We ran r²SCAN on Ag₄RuO₅ (space group P-1) and found that its volume is 13.5 Å³/atom.

We ran r²SCAN+U on chromia (space group P321) and found that its shear modulus is 121 GPa and its Young's modulus is 308 GPa. Experimentally, Cr2O3 (R-3c) has a Young's modulus of 314 GPa (experimental value quoted through Pina et al.). Experimentally, Cr2O3 (α-alumina structure, R-3c) has a shear modulus of 130 GPa (polycrystal, 300 K).

When Ti₂NbV(010) (space group Imm2) is calculated with r²SCAN, the work function is 3.44 eV.

We ran r²SCAN+U on Mg7NiO8 (space group P4/mmm) and found that its density is 3.99 g/cm³ and its energy above competing phases is 1 meV/atom.